formula & symmetry & system & method & remark & average volume per atom [Å^3/atom] & measured \\
\hline
platinum nickel germanide (Pt$_2$Ni$_9$Ge) & I4/mmm, #139 & I4/mmm ordered phase, 56% dissimilar pairs & SevenNet-l3i5 (machine-learned potential) & - & 11.8 & - \\
Cd3MgS3Se & Amm2 & - & r²SCAN & - & 25.6 & - \\
mercury tungsten molybdenum nitride (Hg$_2$WMoN$_4$) & P$\bar{6}$m2, #187 & - & r²SCAN & - & 13.0 & - \\
calcium tin chloride (CaSnCl$_4$) & C2/m, #12 & - & LDA & - & 26.3 & - \\
hafnium silver fluoride (HfAgF$_6$) & R$\bar{3}$, #148 & - & SevenNet-0 (machine-learned potential) & - & 17.3 & - \\
CaZrSO$_6$ & P312, #149 & - & HSE & - & 12.0 & - \\
CoNi$_3$ intermetallic & P$\bar{6}$m2, #187 & (0001) in-plane biaxial strain of +0.5% & MEAM (force field) & - & 11.0 & - \\
pyrite PdSe$_2$ & - & - & TM & - & 19.7 & PdSe2 (Pbca): volume 21.20 Å³/atom (diffraction) \\
Li$_2$YSbS$_4$ & I$\bar{4}$m2, #119 & - & MACE-MPA-0 (machine-learned potential) & - & 20.6 & - \\
titanium nickel silicide (TiNi$_2$Si$_3$) & R3m, #160 & at a pressure of 1.5 GPa & PET-OMAD-S (machine-learned potential) & - & 13.4 & - \\
V$_2$Al$_5$Fe intermetallic & Cmmm, #65 & - & PET-OMat-S (machine-learned potential) & - & 14.3 & - \\
copper nickel telluride (Cu$_3$NiTe$_4$) & P$\bar{4}$3m, #215 & - & r2SCAN+rVV10 & - & 23.1 & - \\
barium vanadium nickel arsenide (BaVNiAs$_2$) & I$\bar{4}$m2, #119 & parallel spins & GGA-PBEsol & - & 20.3 & - \\
Zn3Al2S5Se & R3 & - & GGA-PBEsol & - & 20.8 & - \\
cadmium zinc telluride (Cd$_2$ZnTe$_3$) & P3m1, #156 & - & Stillinger-Weber (force field) & - & 32.0 & - \\
Ca3MoO6 & C2/m & - & r²SCAN & - & 13.1 & - \\
Pt5S8Se2 & P-3m1 & - & HSE06+D3 & - & 19.1 & - \\
calcium ruthenium lead oxide (CaRuPb$_2$O$_6$) & R3, #146 & R3 ordered phase, 43% dissimilar pairs & MACE-MPA-0 (machine-learned potential) & - & 14.5 & - \\
nickel gallium arsenide (Ni$_7$GaAs$_2$) & I4/mmm, #139 & (001) in-plane biaxial strain of -1% & MACE-MPA-0 (machine-learned potential) & - & 12.7 & - \\
tungsten oxide (WO$_3$) & P6/mmm, #191 & - & GGA-PBEsol & - & 10.6 & WO3 (P21/c): volume 13.24 Å³/atom (diffraction) \\
antifluorite Rb$_2$O & Fm$\bar{3}$m, #225 & at a pressure of 1 GPa & HSE & - & 25.0 & Rb2O (Fm-3m) at ambient pressure: volume 25.52 Å³/atom (diffraction) \\
rhombohedral Sb2Se3 & R-3m & - & rVV10 & - & 28.2 & Sb2Se3 (Pnma): volume 27.09 Å³/atom (diffraction) \\
hafnium zirconium nickel silicide (Hf$_2$ZrNi$_4$Si$_4$) & Immm, #71 & - & r²SCAN & - & 13.9 & - \\
Pb4Hg4S7Se & P3m1 & - & MACE-MPA-0 (machine-learned potential) & - & 32.1 & - \\
Ru$_5$Ir intermetallic & Cmmm, #65 & - & PET-OMat-S (machine-learned potential) & - & 13.9 & - \\
alpha-CF$_4$ & C2/c, #15 & - & rVV10 & doubtful: two programs disagree under rVV10 & 12.0 & volume 13.28 Å³/atom (diffraction) \\
BF$_2$ & P2$_1$/c, #14 & at a pressure of 1 GPa & PET-OMat-S+D3(BJ) (machine-learned potential) & - & 12.9 & BF2 (P21/c) at ambient pressure: volume 14.07 Å³/atom (diffraction) \\
SiCl$_2$F$_3$I & Cmce, #64 & at a pressure of 1 GPa & r2SCAN+D4+SOC & - & 21.0 & - \\
Cr$_5$Ir intermetallic & P4/mmm, #123 & (100) in-plane biaxial strain of -2% & r²SCAN & doubtful & 12.9 & - \\
ordered Cd$_{0.2}$Zn$_{0.8}$O & I4/mmm, #139 & (001) in-plane biaxial strain of +2% & r²SCAN & - & 10.8 & - \\
ordered PbS$_{0.25}$Se$_{0.25}$Te$_{0.5}$ & P2/m, #10 & - & GFN1-xTB (tight binding) & - & 27.1 & - \\
BaIrGa$_2$ intermetallic & Cmcm, #63 & - & r²SCAN & - & 23.3 & - \\